Computed values

- (100)-oriented Cd6S5Te surface (space group C2), film thickness 18.9 Å: WC (remark: doubtful: it includes the strain energy of another functional's geometry) specific surface energy 0.47 J/m^2
- (110)-oriented H6IrK2Na surface (space group Fm-3m), film thickness 8.5 Å: DFT-HSE06 calculated band gap E_g 3.01 eV
- (001)-oriented HfNi2Si surface (space group Pmma), film thickness 12.1 Å: DFT-r2SCAN work function φ 4.02 eV
- (101)-oriented Ag4Au5Zn surface (space group P4/mmm), film thickness 11.4 Å: r²SCAN+SOC (remark: doubtful) electronic density of states near the Fermi level (within about 0.2 eV) 0.309 states/eV per atom
- C2Hf4N3Nb (space group I4mm), neutral niobium vacancy (V_Nb), pure-element reservoirs, 50-atom supercell: DFT-r2SCAN (remark: doubtful) formation energy E_f 3.81 eV
- CLa5S4, thin (110)-oriented layer, approximately 13 Å thick, {210} in cubic notation: DFT-PBEsol work function φ 2.48 eV
- (010)-oriented As2B5PSb2 surface (space group Imm2), film thickness 6.9 Å: MS-PBEl ionisation energy 4.89 eV
- O2SrZn (space group P3121): DFT-PBEsol average volume per atom 15.0 A^3/atom; vs experimental value: O2SrZn (Pnma): volume 13.90 Å³/atom (diffraction)
- Ba2GeMg4Sn3 (space group C222), gold atom occupying a magnesium lattice site (Au_Mg) (site 3 of 3), 1/12 substitution: DFT-HSE06 substitutional energy -0.08 eV
- monazite-type CaO4Se: TPSSh calculated maximum gap around the Fermi energy 5.255 eV, calculated energy separation between the highest filled and lowest empty states 5.255 eV
- Ca2Ir3RuSi4 (space group P-4m2), palladium atom occupying a ruthenium lattice site (Pd_Ru), 1/4 substitution: DFT-PBEsol substitutional energy -0.41 eV
- TiV6Mo5 (space group Cmmm): DFT-r2SCAN formation energy -0.10 eV per atom
- Pb4SnS2Se3 (space group R-3m), (11-20) surface, 8.5 Å film: DFT-r2SCAN average nearest-neighbour interatomic distance 2.758 Å, z_max − z_min of the slab's atomic positions 6.616 Å, minimum atomic pair distance r_min 2.730 Å
- N3Ti4 (space group Cmmm): rev-vdW-DF2 electronic density of states near the Fermi level (within about 0.4 eV) 0.502 states/eV per atom
- AgIn4Ni (space group P4/mmm), neutral nickel vacancy (V_Ni), pure-element reservoirs, 24-atom supercell: DFT-HSE06 (remark: doubtful: it includes the strain energy of another functional's geometry) formation energy E_f 0.91 eV
- Al5CuMoW (space group P4/mmm), manganese atom occupying a tungsten lattice site (Mn_W), 1/4 substitution: DFT-PBEsol electronic density of states near the Fermi level (within about 0.4 eV) 0.216 states/eV per atom, near-E_F spin polarization 6.03 %, cell spin magnetic moment 1.219 μ_B, largest on-site spin moment 1.626 μ_B
- Li7NaO8 (space group Imm2): DFT (LDA) (remark: doubtful) average electron effective mass 1.62 m_e
- (11-20)-oriented O6Rh2Sr surface (space group P-31m), film thickness 10.4 Å: r²SCAN+D3(BJ)-ATM ionisation energy 5.82 eV
- O8Ti3W (space group C2/m), neutral oxygen vacancy (V_O) (site 1 of 3), pure-element reservoirs, 36-atom supercell: DFT-PBEsol (remark: doubtful) formation energy E_f 5.39 eV
- AlB2Mn2 MAB phase: PBEsol+DMFT largest persistent d-electron local moment in the paramagnet 0.503 μ_B, largest equal-time local magnetic moment of any d shell 1.875 μ_B
- Si8TiV2W (space group P2), neutral vanadium vacancy (Vac_V) (10-fold site), 36 atoms per supercell: r²SCAN+SOC electronic density of states near the Fermi level (within about 0.4 eV) 0.359 states/eV per atom
- (11-20)-oriented Al6CoCu2Ru surface (space group P3m1), film thickness 8.2 Å: DFT-HSE06 electronic density of states near the Fermi level (within about 0.2 eV) 0.330 states/eV per atom
- Al16Hf3Ir2Ti (space group I4mm): TM (remark: doubtful: it includes the strain energy of another functional's geometry) Hf2IrAl8–Ti2IrAl8 mixing energy (P4/mmm endmembers as reference) 1.958 meV atom⁻¹
- RuSnU (space group P-62m): PET-OMat-S (machine-learned potential) average volume per atom 20.7 A^3/atom
- Li3SSe3Ta (space group R3m), arsenic atom occupying a selenium lattice site (As_Se), 1/12 substitution: DFT-r2SCAN substitutional energy 2.73 eV
- HfSbTi (space group P4/nmm), neutral hafnium vacancy (V_Hf), pure-element reservoirs, 24-atom supercell: BLYP (remark: doubtful: it includes the strain energy of another functional's geometry) formation energy E_f 0.68 eV
- Ge2PtZr6 (space group P31m), neutral platinum on the germanium site (Pt_Ge), pure-element reservoirs, 27-atom supercell: r²SCAN+SOC (remark: doubtful: it includes the strain energy of another functional's geometry) formation energy E_f 0.55 eV
- ScBr3 (space group R-3), sheet, 4 layers: r²SCAN+D3(BJ) energy of cleavage 0.20 J/m^2
- (001)-oriented MoO4Sr surface (space group P21/c), film thickness 3.5 Å: HISS calculated lowest direct bandgap 6.777 eV
- Cr7Nb6 (space group R-3m): SevenNet-0 (machine-learned potential) average volume per atom 14.9 A^3/atom
- (101)-oriented MoZr5 surface (space group P4/mmm), film thickness 9.5 Å: DFT-r2SCAN specific surface energy 1.89 J/m^2
- IrRh3 (space group Pm-3m), cobalt atom occupying a rhodium lattice site (Co_Rh), 1/24 substitution: HISS electronic density of states near the Fermi level (within about 0.4 eV) 0.690 states/eV per atom, near-E_F spin polarization 3.15 %, cell spin magnetic moment 0.589 μ_B, largest on-site spin moment 2.526 μ_B